Measurements on AlZr3 (Pm-3m) find a volume of 21.18 Å³/atom (diffraction). According to GGA-PBEsol, AlZr3 (P-6m2) has an average volume per atom of 21.2 Å3/atom.
At the WC level, InGaPSb (No. 25) (under biaxial strain of +2% in the (100) plane) shows an average volume per atom of 28.0 Å3/atom.